{"compound": "Y3Sc3RhPbSi", "space_group": "P-6", "system": "-3.6% biaxial strain in the (0001) plane, other dimensions held", "method": "AM05", "remark": "doubtful: the average over energy may be far from the value at the Fermi level itself, and can even change the other way", "density of electronic states g(E) within roughly 0.2 eV on either side of the Fermi level [states/eV per atom]": 1.031}
{"compound": "Al3CoCu2LiScTa", "space_group": "Pm", "system": "+0.8% isotropic strain within the (001) plane", "method": "HSE06", "density of electronic states g(E) within roughly 0.2 eV on either side of the Fermi level [states/eV per atom]": 0.459, "elastic strain energy [meV per atom]": 0.897, "average in-plane stress (tensile positive) [GPa]": 1.152}
{"compound": "MoPtS6V", "space_group": "Cm", "method": "r2SCAN+rVV10", "density of electronic states g(E) within roughly 0.2 eV on either side of the Fermi level [states/eV per atom]": 0.335}
{"compound": "Ba2HfO6Ta", "space_group": "P4/mmm", "system": "(110) plane strained biaxially by +2%, remaining dimensions unchanged", "method": "LAK", "density of electronic states g(E) within roughly 0.2 eV on either side of the Fermi level [states/eV per atom]": 0.265}
{"compound": "MoPd", "space_group": "R-3m", "method": "optB88-vdW", "density of electronic states g(E) within roughly 0.2 eV on either side of the Fermi level [states/eV per atom]": 1.082, "mean magnitude of the group velocity on the Fermi surface [10⁵ m/s]": 5.249}
{"compound": "Pd2V", "space_group": "Immm", "system": "+2% isotropic strain within the (010) plane", "method": "LDA", "density of electronic states g(E) within roughly 0.2 eV on either side of the Fermi level [states/eV per atom]": 0.884, "mean magnitude of the group velocity on the Fermi surface [10⁵ m/s]": 3.645}
{"compound": "Ge5Sn", "space_group": "Cmmm", "method": "r2SCAN", "density of electronic states g(E) within roughly 0.2 eV on either side of the Fermi level [states/eV per atom]": 0.433}
{"compound": "Pt5Yb", "space_group": "P6/mmm", "method": "PBEsol", "density of electronic states g(E) within roughly 0.2 eV on either side of the Fermi level [states/eV per atom]": 0.575}
{"compound": "WC-type BRu", "system": "at a pressure of 6 GPa", "method": "LDA", "density of electronic states g(E) within roughly 0.2 eV on either side of the Fermi level [states/eV per atom]": 0.257, "mean magnitude of the group velocity on the Fermi surface [10⁵ m/s]": 6.984}
{"compound": "CsCl-type RuTi", "method": "r2SCAN", "density of electronic states g(E) within roughly 0.2 eV on either side of the Fermi level [states/eV per atom]": 0.232, "mean magnitude of the group velocity on the Fermi surface [10⁵ m/s]": 6.952}
{"compound": "AlCu2Nb", "space_group": "P4/mmm", "method": "r2SCAN+SOC", "density of electronic states g(E) within roughly 0.2 eV on either side of the Fermi level [states/eV per atom]": 0.585}
{"compound": "NdPd2Sn2", "space_group": "I4/mmm", "system": "on the lattice of NdPd2Ge2", "method": "HSE06", "remark": "doubtful: the cell isn't fully relaxed", "density of electronic states g(E) within roughly 0.2 eV on either side of the Fermi level [states/eV per atom]": 0.356, "spin polarisation in the vicinity of the Fermi level [%]": -2.27, "maximum atom-resolved spin moment [μ_B]": 3.059}
{"compound": "RuNiPtIn", "space_group": "F-43m", "method": "HSE06", "density of electronic states g(E) within roughly 0.2 eV on either side of the Fermi level [states/eV per atom]": 0.284, "spin polarisation in the vicinity of the Fermi level [%]": 3.48, "maximum atom-resolved spin moment [μ_B]": 1.735}
{"compound": "DyPbPd2", "space_group": "Fm-3m", "method": "LDA", "density of electronic states g(E) within roughly 0.2 eV on either side of the Fermi level [states/eV per atom]": 2.171, "mean magnitude of the group velocity on the Fermi surface [10⁵ m/s]": 1.269, "spin polarisation in the vicinity of the Fermi level [%]": -74.43, "maximum atom-resolved spin moment [μ_B]": 5.154}
{"compound": "AuIn4La2Li", "space_group": "Amm2", "method": "LDA", "density of electronic states g(E) within roughly 0.2 eV on either side of the Fermi level [states/eV per atom]": 0.532}
{"compound": "CrMn2Te6", "space_group": "C2/m", "method": "LDA", "density of electronic states g(E) within roughly 0.2 eV on either side of the Fermi level [states/eV per atom]": 0.458, "spin polarisation in the vicinity of the Fermi level [%]": 24.09, "maximum atom-resolved spin moment [μ_B]": 3.042}
{"compound": "AuCu4U", "space_group": "F-43m", "system": "+2.4% strain along [001], no Poisson relaxation", "method": "LDA", "remark": "not the ground state", "density of electronic states g(E) within roughly 0.2 eV on either side of the Fermi level [states/eV per atom]": 2.062, "spin polarisation in the vicinity of the Fermi level [%]": 82.92, "maximum atom-resolved spin moment [μ_B]": 1.331}
{"compound": "MgAuSb", "space_group": "P63mc", "method": "OFR2", "density of electronic states g(E) within roughly 0.2 eV on either side of the Fermi level [states/eV per atom]": 0.209}
{"compound": "AlB2Mn2 MAB phase", "system": "-1.2% isotropic strain within the (100) plane", "method": "optB88-vdW", "density of electronic states g(E) within roughly 0.2 eV on either side of the Fermi level [states/eV per atom]": 0.541, "spin polarisation in the vicinity of the Fermi level [%]": 6.69, "maximum atom-resolved spin moment [μ_B]": 0.230, "experimental value": "unstrained AlB2Mn2 (Cmmm): ordered moment 0.71 μB (for Mn, 1.6 K, neutron powder diffraction)"}
{"compound": "CInNi2Ru", "space_group": "P4/mmm", "method": "HSE06", "density of electronic states g(E) within roughly 0.2 eV on either side of the Fermi level [states/eV per atom]": 0.325, "G_VRH [GPa]": 90.06, "VRH-averaged elastic modulus E [GPa]": 238.7, "elastic stiffness constant C11 [GPa]": 307.3, "elastic stiffness constant C12 [GPa]": 205.3, "elastic stiffness constant C13 [GPa]": 128.1}
{"compound": "Ca2SiZn", "space_group": "Fm-3m", "method": "mBEEF", "density of electronic states g(E) within roughly 0.2 eV on either side of the Fermi level [states/eV per atom]": 0.190, "mean magnitude of the group velocity on the Fermi surface [10⁵ m/s]": 4.002}
{"compound": "AlMo5W3", "space_group": "Imm2", "method": "PBEsol", "density of electronic states g(E) within roughly 0.2 eV on either side of the Fermi level [states/eV per atom]": 0.505}
{"compound": "Al4Au3GeLa2", "space_group": "P-4m2", "system": "ε_[100] = -3%, uniaxial", "method": "HSE12+SOC", "density of electronic states g(E) within roughly 0.2 eV on either side of the Fermi level [states/eV per atom]": 0.290}
{"compound": "CdCu2La2", "space_group": "Immm", "method": "PBEsol", "density of electronic states g(E) within roughly 0.2 eV on either side of the Fermi level [states/eV per atom]": 0.783}